Calculated properties

Compound	Symmetry	Case	measured	Functional	Remark	Ionisation energy [eV]
SnSiO4	P-421m	(100) surface, 4.5 Å film	-	DFT (PBE)	-	7.9
Al2BAs3	P3m1	(11-20) surface, 7.7 Å film	-	PW91	-	5.1
α-quartz SiO$_{2}$	-	(0001) slab, 9.1 Å film	SiO2 (amorphous): ionisation energy 9.4 eV	r2SCAN+D3(BJ)	-	8.7
monoclinic Ga$_{2}$GeSiO$_{7}$	Cm	(010) slab, 12.2 Å film	-	DFT (PBE)	-	7.2
antifluorite Na$_{2}$Te	-	(110) slab, 10.2 Å film	-	DFT (PBE)	-	4.7
PbSe	-	thin (001)-oriented layer, about 9 Å thick, with Ba for the outermost Pb	-	MS2	-	3.7
HfSSe	P21/m	sheet, 1 layer	-	HSE06@PBE	-	6.3
Ga8Se5S3	-	sheet	-	HSE06@PBE	doubtful	6.5
BN	-	Al substituting for B in a sheet, 1 in 16	-	HSE06@PBE	doubtful	6.7
tetragonal Ga$_{3}$AsSb$_{2}$	I-4m2	(100) slab, 8.5 Å film	-	HSE03	-	4.9
β-Ge$_{3}$N$_{4}$	P6$_{3}$/m	(0001) slab, 4.6 Å film	-	DFT (LDA)	-	6.4
Y2Sc3N5	Immm	(010) surface, 4.6 Å film	-	DFT (PBEsol)	-	3.1
InGaN2	P3m1	(11-20) surface, 6.7 Å film	-	WC	-	5.5
rutile (TiO$_{2}$)	-	(100) slab, 11.5 Å film	TiO2 (P42/mnm): ionisation energy 8.2 eV ((110) face)	PW91	-	7.7
GeSiO4	P21	(100) surface, 4.4 Å film	-	DFT (PBE)	-	8.3
α-GeTe	-	(11-20) slab, 8.5 Å film	-	DFT (PBE)	-	4.7
monoclinic BiSbTe$_{3}$	P2$_{1}$/m	two-dimensional (2D) nanosheet, 1 layer	-	DFT (LDA)	-	5.3
monoclinic Pb$_{3}$Se$_{2}$Te	P2$_{1}$/m	(010) slab, 4.4 Å film	-	hybrid DFT (HSE06)	-	5.2
orthorhombic TiGeO$_{4}$	Cmmm	(010) slab, 12.9 Å film	-	WC	-	7.7
hexagonal ordered Si$_{0.5}$Sn$_{0.5}$	P-6m2	(0001) slab, 7.0 Å film, hydrogen-capped	-	DFT (PBEsol)	-	4.5
trigonal Te	P3121	(0001) surface, 6.0 Å film	Te (P3121): ionisation energy 4.9 eV (photoemission threshold)	DFT (LDA)	-	5.5
wurtzite CdSe	P6$_{3}$mc	(10-10) slab, 7.6 Å film	CdSe (P63mc): ionisation energy 6.62 eV (photoemission)	DFT (PBEsol)	-	5.8
BiSbSTe2	R3m	sheet, 1 layer	-	MS2	doubtful	6.1
monoclinic InScO$_{3}$	C2/m	(100) slab, 11.6 Å film	-	vdW-DF-C09	-	6.1
cubic InN	-	(110) slab, 5.4 Å film	-	DFT (PBE)	-	5.1
CuPt-ordered Ga$_{0.5}$Al$_{0.5}$As	R3m	(11-20) slab, 10.1 Å film	-	HSE06@PBE	-	5.5
orthorhombic Al$_{3}$AsSb$_{2}$	Imm2	(010) slab, 12.7 Å film	-	PBE+D3	-	4.8
trigonal ZrSSe	P3m1	two-dimensional (2D) nanosheet, 3 layers	-	PBE+D3(BJ)	doubtful	5.8
rhombohedral AlBAsSb	R3m	(11-20) slab, 5.8 Å film	-	DFT (r2SCAN)	-	4.3
ordered PbSe$_{0.625}$S$_{0.375}$	-	two-dimensional (2D) nanosheet	-	revTPSS	-	4.4
trigonal GeSi$_{2}$C$_{2}$Sn	P3m1	(11-20) slab, 6.9 Å film	-	DFT (LDA)	-	4.6
orthorhombic GaAl$_{2}$As$_{3}$	Imm2	(100) slab, 10.2 Å film	-	DFT (PBE)	-	5.2